Calculated properties

At the r²SCAN+rVV10 level, BaAuH(11$\bar{2}$0) surface (space group P6$_{3}$/mmc, No. 194) shows a specific surface energy of 0.53 J/m².
At the DFT (r2SCAN) level, BaRh$_{2}$ (space group Imma, No. 74) shows a magnetization M of 0.45 μB/atom.
According to DFT (r2SCAN), Sm3ReO8 (space group P21/c) has an ε$_{STH}$ − ε$_{VBM}$ of 1.60 eV and a stabilisation energy of the self-trapped hole relative to the delocalised hole of 0.69 eV.
According to a calculation of effective masses (r²SCAN on HSE06+D3's structure, without spin-orbit coupling), PbCd(BO$_{3}$)$_{2}$ (space group R$\bar{3}$, No. 148) has a lowest hole effective mass in any crystal direction of 1.32 m₀, a hole effective mass in the heaviest direction of 2.73 m₀, a separation ΔE between the top valence band and the next lower band at the hole band edge of 0.72 eV, a minimum energy separation to the next conduction band for states near the CBM of 3.91 eV and a minimum energy spacing between the highest and second-highest valence bands near the band edge of 0.40 eV.
At the DFT (r2SCAN) level, C16 CuAl$_{2}$ shows a heat of formation of -0.16 eV atom⁻¹. As measured, CuAl2 (I4/mcm) has a formation enthalpy of -40.2 kJ/mol (θ).
At the hybrid DFT (HSE06) level, TlBiO$_{3}$ (space group R3c, No. 161) shows a calculated VBM–CBM gap of 2.70 eV.
According to r²SCAN+rVV10, CoTiTe (space group F-43m) has a heat of formation of -0.38 eV atom⁻¹.
According to r²SCAN+rVV10, BH$_{2}$(100) surface (space group I4$_{1}$, No. 80) has a VBM depth below vacuum of 6.79 eV.
At the r²SCAN+U level, Sr$_{6}$Ni$_{4}$Ga$_{2}$O$_{17}$ (space group P$\bar{6}$, No. 174) shows a heat of formation of -2.09 eV atom⁻¹.
At the r²SCAN+rVV10 level, the (0001) surface of YOCl (space group R-3m) shows an ionization potential (semilocal DFT) of 8.22 eV and an electron affinity at the semilocal level of 3.48 eV.
According to DFT (r2SCAN), Y$_{2}$MgNi$_{2}$(101) surface (space group P4/mbm, No. 127) (spin-restricted) has a specific surface energy of 1.34 J/m².
According to DFT (r2SCAN), LaFeGe$_{3}$ (space group I4mm, No. 107) has a magnetization M of 0.23 μB/atom.
At the DFT (r2SCAN) level, Li$_{2}$Lu$_{2}$Cu$_{2}$P$_{3}$ (space group R$\bar{3}$m, No. 166) shows a magnetization M of 0.00 μB/atom.
At the DFT (r2SCAN) level, the (101) surface of AuO2 (space group P42/mnm) shows a specific surface energy of 0.99 J/m².
At the hybrid DFT (HSE06) level, BeGa2Br4 (space group P21) shows a calculated VBM–CBM gap of 3.68 eV.
At the DFT (r2SCAN) level, IrIn$_{2}$ (space group Fddd, No. 70) shows a magnetization M of 0.00 μB/atom.
At the DFT (r2SCAN) level, Cs$_{3}$PdH$_{5}$ (space group P4/mbm, No. 127) shows a heat of formation of -0.33 eV atom⁻¹.
According to Golden-rule ionisation rates on PBE orbitals with energies corrected to HSE06, a wurtzite (2H) AlGaN$_{2}$ layer 20 µm thick with a dopant density of 4 × 10^15 cm^-3 has a hole impact ionization threshold energy of 5.57 eV.
At the DFT (r2SCAN) level, ε-Tm$_{2}$S$_{3}$ shows a density ρ of 5.97 g cm⁻³ and an energy relative to competing phases of 13 meV/atom. Experimentally, Tm2S3 (phase not stated) has a density of 6.27 g/cm³ (pycnometry).
At the hybrid DFT (HSE06) level, NaNO$_{2}$ (space group Imm2, No. 44) shows a calculated VBM–CBM gap of 4.40 eV. In the lab, it shows an optical gap of 3.22 eV (77 K, optical absorption onset).
At the DFT (r2SCAN) level, ScCuGa3 (space group I4mm) shows a magnetization M of 0.00 μB/atom.
At the r²SCAN+rVV10 level, AcAlN$_{2}$(001) surface (space group P4/nmm, No. 129) shows a VBM depth below vacuum of 2.49 eV.
At the PET-MAD, on structures that it relaxed and DFT didn't level, the (100) surface of Rh2Sb (space group Pnma) (remark: on (100), with the saddle 0.67 eV below the gas) shows a dissociative adsorption barrier of gas-phase H$_{2}$ (MLIP, on MLIP-relaxed structures) of 0.00 eV.
According to r²SCAN+rVV10, Li2WS4 (space group I-42m) has a heat of formation of -0.94 eV atom⁻¹.